First-principles data

HSE06 with spin-orbit coupling run on LaIn2Bi2 (space group Cmcm) finished: HSE06 energy gap without minus with spin-orbit interaction = 0.00 eV
the RPA on the volume (on r2SCAN's orbitals) run on LiBeAs (space group P4/nmm) finished: volume in the random-phase approximation = 14.44 Å^3/atom; vs experimental value: volume 14.57 Å³/atom (diffraction)